DFT results

## Mo2WTa3 (Amm2)
PET-OMAD-S (machine-learned potential) results
remark: without LO-TO splitting
highest-frequency Γ mode without LO–TO splitting: 233 cm^-1

## W2S3Te (P3m1)
PBE0 results
calculated largest energy gap near the Fermi level: 1.722 eV
calculated energy separation between the highest filled and lowest empty states: 1.722 eV

## GaAlNi2Na4F14 (C2/m)
HSE06 results
remark: not the ground state
largest on-site spin moment: 1.756 μB

## NiCo3Si8 (Pm-3m), Sb at the Si position (Sb_Si), on 1 of 16 sublattice sites
LDA results
electronic DOS in a window of about ±0.4 eV centered on the Fermi energy: 0.229 states/eV per atom

## titanium orthosilicate (F-43m), neutral Ti vacancy defect (Vac_Ti), cell size N_atoms = 24
PBE results
cell spin magnetic moment: 4 μB
largest on-site spin moment: 0.672 μB

## LaYO3 (P3m1), (11-20) surface, 5.7 Å film
PBE results
electron affinity: 1.36 eV

## Nb2SrBa3O9 (P-3m1), F at the O position (F_O) (6-fold site), on 1 of 18 sublattice sites
SevenNet-l3i5 (machine-learned potential) results
substitution energy: -0.64 eV

## Sb4S3SeTe2, 2D slab
PBEsol+D3 results
remark: doubtful
E_vac − E_VBM: 5.15 eV

## CdMgSi2As4 (I-4)
SevenNet-0 (machine-learned potential) results
GH: 19.74 GPa
modulus of elasticity (Hill average): 53.31 GPa
highest Γ-point phonon frequency of the simulation cell: 350.3 cm^-1
alloy formation enthalpy from the I-42d parent compounds CdSiAs2 and MgSiAs2: -4.764 meV atom⁻¹
Hill-averaged Poisson ratio: 0.350
longitudinal sound speed in the polycrystalline material: 4.537 km/s

## Zn4CdS3Te2 (R3m)
PET-MAD-S 1.6 (machine-learned potential) results
lowest zone-center optical phonon frequency (negative if imaginary): 31.29 cm^-1

## Au4V (I4/m)
PBEsol results
electronic DOS in a window of about ±0.2 eV centered on the Fermi energy: 0.867 states/eV per atom
spin polarization around the Fermi energy: 72.00 %
largest on-site spin moment: 1.683 μB
expt.: ordered moment 1 μB (for V, pulsed-field magnetization)

## SnPb3O4 (Pm)
vdW-DF-C09 results
calculated electronic band gap: 1.52 eV

## CrFeSeTe (P3m1), (11-20) surface, 5.8 Å film
MACE-MPA-0 (machine-learned potential) results
surface energy: -0.04 J/m2

## YSc3O6 (R3)
MACE-MPA-0+D3(BJ) (machine-learned potential) results
highest Γ-point phonon frequency of the simulation cell: 625.7 cm^-1

## Li4I3Cl (Pm-3m)
PBE results
theoretical density: 3.673 g/cm3
avg. NN distance rNN: 2.927 Å
unit-cell parameter a: 5.855 Å
average distance from Cl to its 6 nearest neighbors: 2.927 Å
average distance from I to its 6 nearest neighbors: 2.927 Å

## SnGeSiN4 (Cc), Nb at the Sn position (Nb_Sn), on 1 of 4 sublattice sites
PET-OMat-S+D3(BJ) (machine-learned potential) results
substitution energy: -1.83 eV